First-principles data

## BiCrO3 (space group No. 99), pressure: 6 GPa
LDA results
theoretical energy band gap: 0.00 eV
experiment: BiCrO3 (monoclinic distorted perovskite, C2/c) at ambient pressure: band gap = 1.4 eV (powder, soft X-ray emission and absorption)

## Cd2AsCl (space group P3m1), +2.4% biaxial strain in the (0001) plane, other dimensions held
LDA results
theoretical energy band gap: 0.00 eV

## Zn2STe (space group P-4m2), -2% biaxial strain in the (001) plane
HSE06@PBE results
theoretical energy band gap: 1.67 eV
experiment: unstrained ZnS0.5Te0.5 (alloy): band gap = 2.36 eV

## HfS2 (space group No. 186)
HSE06@PBE results
theoretical energy band gap: 1.87 eV
experiment: HfS2 (phase not stated): band gap = 1.96 eV (single crystal, 298 K, indirect, E perpendicular to c, optical transmission)

## GeHf5N8 (space group No. 6)
HSEsol results
theoretical energy band gap: 2.28 eV

## CdZnS2 (space group P3m1)
LDA results
theoretical energy band gap: 1.18 eV

## Pb2SnTiO6 (space group No. 123)
PBE0 results
remark: doubtful: the step to a band edge, which was taken from another method's bands, may not hold here
theoretical energy band gap: 3.78 eV

## Ti2NbAl5 (space group No. 25), -3% (100) biaxial strain
WC results
theoretical energy band gap: 0.00 eV

## H2MnO2 (space group No. 12)
rev-vdW-DF2 results
theoretical energy band gap: 0.85 eV

## Li2BiAsF12 (space group No. 2)
HSE06@PBE results
theoretical energy band gap: 4.92 eV

## calcite-type CdCO3
HSE06@PBE results
theoretical energy band gap: 4.37 eV

## anatase TiO2, under uniaxial strain of -2.25% in the [001] direction, other dimensions fixed
GW (G0W0 from PBEsol) results
theoretical energy band gap: 3.57 eV
experiment: unstrained TiO2 (anatase, I41/amd): band gap = 3.2 eV